antiperovskite Ti3TlN: calculated and measured properties

### Lattice constant a
| source | value | notes |
|---|---|---|
| DFT (PBE) | 4.212 Å | calculated |
| DFT (PBEsol) | 4.158 Å | calculated |
| DFT (r2SCAN) | 4.195 Å | calculated |
| lab | 4.191 Å | powder |